Computed values

At the SOGGA level, tetragonal GeSiTa₂Ti₂ in P4mm shows an energy of formation of -0.60 eV/atom.

At the HSE12s+SOC level, MnP-type GePt (biaxially strained by +0.75% in the (100) plane) shows a density of states within about 0.2 eV of the Fermi level of 0.202 states/eV per atom, an energy relative to the unstrained cell of 1.352 meV/atom and a mean in-plane stress, positive in tension of 1.800 GPa.

At the HSE06+BSE level, cubic Br₆HfRb₂ in Fm3̄m shows a binding energy of the lowest direct exciton of 1.474 eV, an energy of the lowest bright exciton of 3.416 eV and a refractive index at 589 nm with excitons of 2.030.

According to PET-MAD-S 1.6 (machine-learned potential), cubic In₂Rh in Fm3̄m (remark: doubtful) has an energy relative to the I4/mcm structure of 27.51 meV/atom.

According to MACE-MPA-0 (machine-learned potential), bridgmanite (MgSiO3) in Pnma (remark: without LO-TO splitting) has a top optical phonon of 825 cm-1. As measured, MgSiO3 (R-3) has a highest zone-centre phonon of 802 cm⁻¹ (powder, 293 K, Raman spectroscopy).

According to TPSS, Y3PdGa2 in P4/mmm (remark: doubtful: it includes the strain energy of another functional's geometry) has an energy of formation of -0.72 eV/atom.

According to DFT-PBEsol, orthorhombic Cd₃SSe₄Zn₂ in Imm2 has a lowest optical phonon at the zone centre (negative if imaginary) of 36.94 cm⁻¹.

At the DFT-HSE06 level, monoclinic AgAu₄In in C2/m (ε = +1.6% along [001], all other strain components zero) shows a calculated band gap of 0.00 eV.

At the evGW@r²SCAN level, rhombohedral Ba₂LaO₆Ta in R3̄ shows a calculated smallest direct gap of 6.012 eV.

According to PET-OMAD-S (machine-learned potential), rhombohedral PdS₂Sn in R3̄m has an elastic constant C44 of 50.55 GPa, a Poisson's ratio (Hill average) of 0.339, a longitudinal speed of sound in a polycrystal of 4.676 km/s, a transverse speed of sound in a polycrystal of 2.305 km/s and an elastic Debye temperature of 292.6 K.

According to LAK, trigonal SeSn in P3m1 has a density of states within about 0.2 eV of the Fermi level of 0.029 states/eV per atom.

At the DFT (LDA) level, hexagonal AlB₂ in P6/mmm shows a density of states within about 0.4 eV of the Fermi level of 0.123 states/eV per atom.

According to DFT-PBEsol, hexagonal CaTe in P6₃/mmc (+1% uniaxial strain parallel to [11̄00]) has a lowest optical phonon at the zone centre (negative if imaginary) of 84.22 cm⁻¹, a mean lattice thermal conductivity at 300 K of 4.826 W/(m K), a lattice thermal conductivity across the c axis at 300 K of 4.503 W/(m K), a lattice thermal conductivity along the c axis at 300 K of 5.471 W/(m K) and a mean lattice thermal conductivity at 300 K with a single isotope of each element of 4.963 W/(m K).

At the DFT-PBEsol level, orthorhombic C₃Sr₂ in Pnnm shows a static permittivity of 11.4.

According to PET-OMat-S (machine-learned potential), chalcopyrite BeN₂Si (biaxially strained by +0.75% in the (100) plane) has a volume of 8.6 Å³/atom. In experiments on unstrained BeN2Si (Pna21), the volume is 8.36 Å³/atom (diffraction).

At the r²SCAN+SOC level, monoclinic AuPdZn in Cm (biaxially strained by -2.25% in the (001) plane) shows a density of states within about 0.2 eV of the Fermi level of 0.237 states/eV per atom, an energy relative to the unstrained cell of 10.28 meV/atom and a mean in-plane stress, positive in tension of -4.836 GPa.

At the DFT-PBEsol level, orthorhombic Cd₂Mg₂Te₅Zn in Imm2 (remark: doubtful) shows a static permittivity of 10.0.

According to DFT-r2SCAN, CaNiAu in Imma has an electron-phonon coupling constant λ of 0.177 and an electrons' mean free path at 300 K of 12.22 nm.

According to PET-OMAD-S (machine-learned potential), trigonal Al₃PSb₂ in P3m1 (-0.8% uniaxial strain parallel to [0001]) has a volume of 25.9 Å³/atom.

According to GW (G0W0@r²SCAN), tetragonal ordered Ge₀.₂Si₀.₈ in I4̄m2 (under 1 GPa) has a calculated band gap of 1.13 eV. Experimentally, Ge0.2Si0.8 (alloy, amorphous) has an optical gap of 1.62 eV (film, hydrogenated (a-Si1-xGex:H), glow discharge).

According to DFT-HSE06, tetragonal PtRh₅ in P4/mmm (using the Pd₅Pt cell parameters) (remark: doubtful: it relaxed to a cell whose proportions differ from the given one's by over 8%) has a density of states within about 0.2 eV of the Fermi level of 1.076 states/eV per atom.

According to DFT-HSE06, orthorhombic AgSn₂Te₃ in Immm (+1% uniaxial strain parallel to [010]) has a density of states within about 0.2 eV of the Fermi level of 0.339 states/eV per atom, an energy relative to the unstrained cell of 0.620 meV/atom and a uniaxial stress, positive in tension of 0.834 GPa.

At the DD-r²SCANH level, CdTe (under 4 GPa) shows a calculated band gap of 2.00 eV. In the lab, CdTe (cubic, F-43m) at ambient pressure shows a band gap of 1.45 eV.

According to r²SCAN+D4+SOC, tetragonal ordered ZnS₀.₂₅Te₀.₇₅ in I4̄2m has a hole mass (harmonic mean over directions) of 0.242 m_e.